We ran DFT (PBEsol) on pyrite FeS₂ and found that its G_Hill is 151.8 GPa, its E_VRH is 356.8 GPa, its single-crystal elastic constant C11 is 455.9 GPa, its single-crystal elastic constant C12 is 46.54 GPa and its single-crystal elastic constant C44 is 124.1 GPa. As measured, it has a shear modulus of 125.7 GPa (pyrite, single crystal, 298 K), a Young's modulus of 286.8 GPa (pyrite, 298 K, average value), a C11 of 361 GPa (pyrite, single crystal, 298 K), a C12 of 31 GPa (single crystal, ultrasonic) and a C44 of 109.4 GPa (cubic, single crystal). We ran PET-OMAD-S (machine-learned potential) on AlBNP (R3m, #160) and found that its G_Hill is 101.2 GPa, its E_VRH is 252.4 GPa, its single-crystal elastic constant C11 is 337.9 GPa, its single-crystal elastic constant C12 is 86.43 GPa, its single-crystal elastic constant C13 is 65.16 GPa and its single-crystal elastic constant C33 is 386.2 GPa. When ZrSc₃N₄ (Pm3̄m, #221) is calculated with DFT (PBE), the G_Hill is 166.5 GPa, the E_VRH is 397.3 GPa, the Γ-point frequency of the computational cell's topmost phonon branch is 519.0 cm^-1, the mixing enthalpy with respect to Fm3̄m ZrN and Fm3̄m ScN is -47.82 meV/atom, the Poisson's ratio (Hill) is 0.193 and the longitudinal wave velocity of the polycrystalline aggregate is 9.311 km/s. When cooperite (PtS) ((001) biaxial strain, ε = -2%) is calculated with DFT (PBEsol), the G_Hill is 32.97 GPa, the E_VRH is 92.56 GPa, the single-crystal elastic constant C11 is 217.0 GPa, the single-crystal elastic constant C12 is 76.60 GPa and the single-crystal elastic constant C13 is 154.9 GPa. We ran MACE-MPA-0 (machine-learned potential) on AlB₂N₂P (I4̄m2, #119) and found that its G_Hill is 90.65 GPa, its E_VRH is 227.9 GPa, its single-crystal elastic constant C11 is 313.7 GPa, its single-crystal elastic constant C12 is 31.45 GPa, its single-crystal elastic constant C13 is 120.1 GPa and its single-crystal elastic constant C33 is 236.8 GPa. When ZrGeC2 (P3m1) is calculated with PET-OMAD-S (machine-learned potential), the G_Hill is 48.66 GPa, the E_VRH is 131.6 GPa, the single-crystal elastic constant C11 is 249.5 GPa, the single-crystal elastic constant C12 is 91.33 GPa, the single-crystal elastic constant C13 is 107.4 GPa and the single-crystal elastic constant C33 is 219.9 GPa. When TiAgCuAl (P4mm, #99) is calculated with EAM (force field), the G_Hill is 31.61 GPa, the E_VRH is 85.94 GPa, the single-crystal elastic constant C11 is 167.3 GPa, the single-crystal elastic constant C12 is 66.83 GPa, the single-crystal elastic constant C13 is 90.59 GPa and the single-crystal elastic constant C33 is 104.2 GPa. We ran DFT (PBEsol) on corundum-type Ga₂O₃ (pressure: 3 GPa) and found that its G_Hill is 98.59 GPa, its E_VRH is 259.0 GPa, its single-crystal elastic constant C11 is 400.5 GPa, its single-crystal elastic constant C12 is 187.2 GPa and its single-crystal elastic constant C13 is 142.4 GPa. When Ga2O3 (C2/m) at ambient pressure is measured, the shear modulus is 79.9 GPa (single crystal, resonant ultrasound spectroscopy). When Ga2O3 (R-3c) is measured, the Young's modulus is 283.4 GPa (film, (0001) face, nanoindentation). When ilmenite CdSnO3 (R-3) is calculated with PET-OMAD-S (machine-learned potential), the G_Hill is 41.25 GPa, the E_VRH is 112.6 GPa, the single-crystal elastic constant C11 is 248.0 GPa, the single-crystal elastic constant C12 is 134.6 GPa, the single-crystal elastic constant C13 is 93.24 GPa and the single-crystal elastic constant C33 is 161.1 GPa. We ran DFT (PBEsol) on TlGaSe2 (I4/mcm) and found that its G_Hill is 16.36 GPa, its E_VRH is 42.11 GPa, its single-crystal elastic constant C11 is 49.60 GPa, its single-crystal elastic constant C12 is 20.85 GPa and its single-crystal elastic constant C13 is 18.25 GPa. We ran DFT (PBEsol) on antifluorite Na₂Te and found that its G_Hill is 11.34 GPa, its E_VRH is 28.65 GPa, its single-crystal elastic constant C11 is 34.27 GPa, its single-crystal elastic constant C12 is 13.18 GPa and its single-crystal elastic constant C44 is 11.90 GPa. We ran DFT (PBEsol) on ordered Hg₀.₅Zn₀.₅Se (P3m1, #156) and found that its G_Hill is 18.70 GPa, its E_VRH is 50.42 GPa, its single-crystal elastic constant C11 is 77.22 GPa, its single-crystal elastic constant C12 is 43.87 GPa, its single-crystal elastic constant C13 is 38.96 GPa and its single-crystal elastic constant C33 is 103.8 GPa. When rock-salt RbF (Fm-3m) is calculated with DFT (PBEsol), the G_Hill is 14.64 GPa, the E_VRH is 37.69 GPa, the single-crystal elastic constant C11 is 61.28 GPa, the single-crystal elastic constant C12 is 13.61 GPa, the single-crystal elastic constant C44 is 10.45 GPa and the Γ-point frequency of the computational cell's topmost phonon branch is 170.7 cm^-1. In experiments on it, the shear modulus is 12.7 GPa, the Young's modulus is 33.35 GPa (NaCl structure, polycrystal, 298 K, Voigt-Reuss-Hill average of single-crystal constants, from single-crystal elastic constants), the C11 is 55.25 GPa (NaCl structure, single crystal, 298 K, adiabatic, ultrasonic), the C12 is 14 GPa (NaCl type, single crystal, 298 K) and the C44 is 9.6 GPa (rocksalt, low-temperature limit). We ran MEAM (force field) on Li₅Mg₃ (Cmmm, #65) and found that its G_Hill is 11.13 GPa, its E_VRH is 27.44 GPa, its Γ-point frequency of the computational cell's topmost phonon branch is 274.0 cm^-1, its Poisson's ratio (Hill) is 0.233, its longitudinal wave velocity of the polycrystalline aggregate is 5.355 km/s and its S-wave velocity of the polycrystalline material is 3.161 km/s. We ran DFT (PBEsol) on rutile-type MgH₂ ([110] axis strained uniaxially by +0.5%) and found that its G_Hill is 32.65 GPa, its E_VRH is 80.70 GPa, its strain energy E_s is 0.052 meV/atom, its Poisson's ratio (Hill) is 0.236 and its longitudinal wave velocity of the polycrystalline aggregate is 8.077 km/s. We ran DFT (PBEsol) on NaCl-type CaTe ((111) biaxial strain, ε = -1%) and found that its G_Hill is 26.24 GPa, its E_VRH is 65.31 GPa, its strain energy E_s is 1.405 meV/atom, its direction-averaged in-plane stress σ_ip (positive for tension) is -0.718 GPa and its Poisson's ratio (Hill) is 0.245. When ordered W₀.₆₂₅Mo₀.₃₇₅ (R32, #155) is calculated with PET-OMat-S (machine-learned potential), the G_Hill is 116.0 GPa, the E_VRH is 303.1 GPa, the single-crystal elastic constant C11 is 406.6 GPa, the single-crystal elastic constant C12 is 172.2 GPa, the single-crystal elastic constant C13 is 204.1 GPa and the single-crystal elastic constant C33 is 374.3 GPa. When Sc₄BiSb₃ (Pm3̄m, #221) is calculated with DFT (PBEsol), the G_Hill is 35.50 GPa, the E_VRH is 91.06 GPa, the Γ-point frequency of the computational cell's topmost phonon branch is 217.6 cm^-1, the mixing enthalpy with respect to Fm3̄m ScSb and Fm3̄m ScBi is 3.872 meV/atom, the Poisson's ratio (Hill) is 0.283 and the longitudinal wave velocity of the polycrystalline aggregate is 4.320 km/s. When HfWC (P3m1, #156) is calculated with PET-OMat-S (machine-learned potential), the G_Hill is 106.3 GPa, the E_VRH is 274.6 GPa, the single-crystal elastic constant C11 is 399.2 GPa, the single-crystal elastic constant C12 is 117.8 GPa, the single-crystal elastic constant C13 is 135.9 GPa and the single-crystal elastic constant C33 is 396.7 GPa. When Ta₂NbCN₂ (Amm2, #38) is calculated with PET-OMat-S (machine-learned potential), the G_Hill is 168.9 GPa, the E_VRH is 424.8 GPa, the Poisson's ratio (Hill) is 0.257, the longitudinal wave velocity of the polycrystalline aggregate is 6.666 km/s, the S-wave velocity of the polycrystalline material is 3.811 km/s and the Debye temperature (elastic) is 554.2 K. We ran PET-OMAD-S (machine-learned potential) on fergusonite LaNbO₄ (C2/c, #15) (pressure: 12 GPa) and found that its G_Hill is 37.12 GPa, its E_VRH is 103.5 GPa, its Poisson's ratio (Hill) is 0.394, its longitudinal wave velocity of the polycrystalline aggregate is 5.746 km/s, its S-wave velocity of the polycrystalline material is 2.400 km/s and its Debye temperature (elastic) is 346.4 K. We ran MACE-MPA-0 (machine-learned potential) on MoAl₂ (P6/mmm, #191) and found that its G_Hill is 55.66 GPa, its E_VRH is 149.7 GPa, its single-crystal elastic constant C11 is 234.6 GPa, its single-crystal elastic constant C12 is 158.0 GPa, its single-crystal elastic constant C13 is 72.99 GPa and its single-crystal elastic constant C33 is 369.6 GPa. When CaGaSiH (P3m1, #156) ((0001) biaxial strain, ε = +3%) is calculated with DFT (PBEsol), the G_Hill is 39.56 GPa, the E_VRH is 92.85 GPa, the single-crystal elastic constant C11 is 130.7 GPa, the single-crystal elastic constant C12 is 31.43 GPa, the single-crystal elastic constant C13 is 19.44 GPa and the single-crystal elastic constant C33 is 59.15 GPa. When ordered Sn₀.₃₇₅Si₀.₆₂₅ (P4̄3m, #215) is calculated with GFN1-xTB (tight binding), the G_Hill is 25.63 GPa, the E_VRH is 68.79 GPa, the Γ-point frequency of the computational cell's topmost phonon branch is 436.4 cm^-1, the mixing energy relative to Sn and Si in the Fd3̄m structure is 145.1 meV/atom, the Poisson's ratio (Hill) is 0.342 and the empirically estimated Vickers hardness is 3.869 GPa. We ran PET-OMAD-S (machine-learned potential) on ZrMoC₂ (P6̄m2, #187) and found that its G_Hill is 150.9 GPa, its E_VRH is 381.8 GPa, its single-crystal elastic constant C11 is 477.2 GPa, its single-crystal elastic constant C12 is 150.1 GPa, its single-crystal elastic constant C13 is 165.1 GPa and its single-crystal elastic constant C33 is 524.6 GPa. When ordered Sc₀.₅Al₀.₅N (P3m1, #156) ((0001) biaxial strain, ε = +2.4%) is calculated with DFT (PBEsol), the G_Hill is 39.21 GPa, the E_VRH is 104.2 GPa, the single-crystal elastic constant C11 is 262.9 GPa, the single-crystal elastic constant C12 is 133.8 GPa and the single-crystal elastic constant C13 is 134.1 GPa. When CaNi₂Si₂ (I4/mmm, #139) is calculated with PET-OMAD-S (machine-learned potential), the G_Hill is 51.60 GPa, the E_VRH is 133.6 GPa, the single-crystal elastic constant C11 is 187.9 GPa, the single-crystal elastic constant C12 is 41.47 GPa, the single-crystal elastic constant C13 is 86.93 GPa and the single-crystal elastic constant C33 is 169.1 GPa. When rocksalt TaC is calculated with PET-OMAD-S (machine-learned potential), the G_Hill is 156.3 GPa, the E_VRH is 400.9 GPa, the single-crystal elastic constant C11 is 663.2 GPa, the single-crystal elastic constant C12 is 129.3 GPa, the single-crystal elastic constant C44 is 107.5 GPa and the Poisson's ratio (Hill) is 0.282. Experiment gives it a shear modulus of 221 GPa, a Young's modulus of 560 GPa, a C11 of 595 GPa (B1, single crystal, ultrasonics), a C12 of 150 GPa (B1, single crystal, neutron data), a C44 of 153 GPa (B1, single crystal, ultrasonics) and a Poisson's ratio of 0.24 (experiment of Brown et al. 1966). We ran PET-OMAD-S (machine-learned potential) on oldhamite (CaS) (pressure: 3 GPa) and found that its G_Hill is 44.70 GPa, its E_VRH is 110.6 GPa, its single-crystal elastic constant C11 is 162.4 GPa, its single-crystal elastic constant C12 is 23.85 GPa, its single-crystal elastic constant C44 is 33.09 GPa and its Poisson's ratio (Hill) is 0.237. We ran optB88-vdW on vacancy-ordered double perovskite Cs₂HfI₆ and found that its G_Hill is 7.05 GPa, its E_VRH is 18.00 GPa, its single-crystal elastic constant C11 is 19.32 GPa, its single-crystal elastic constant C12 is 10.52 GPa and its single-crystal elastic constant C44 is 9.67 GPa. When PtNiAl₃ (P3m1, #156) is calculated with PET-OMat-S (machine-learned potential), the G_Hill is 76.20 GPa, the E_VRH is 193.4 GPa, the single-crystal elastic constant C11 is 228.3 GPa, the single-crystal elastic constant C12 is 97.01 GPa, the single-crystal elastic constant C13 is 80.74 GPa and the single-crystal elastic constant C33 is 287.9 GPa. We ran PET-OMat-S (machine-learned potential) on NbMo3 (P4/mmm) and found that its G_Hill is 91.03 GPa, its E_VRH is 241.3 GPa, its single-crystal elastic constant C11 is 347.0 GPa, its single-crystal elastic constant C12 is 199.7 GPa, its single-crystal elastic constant C13 is 145.5 GPa and its single-crystal elastic constant C33 is 400.0 GPa.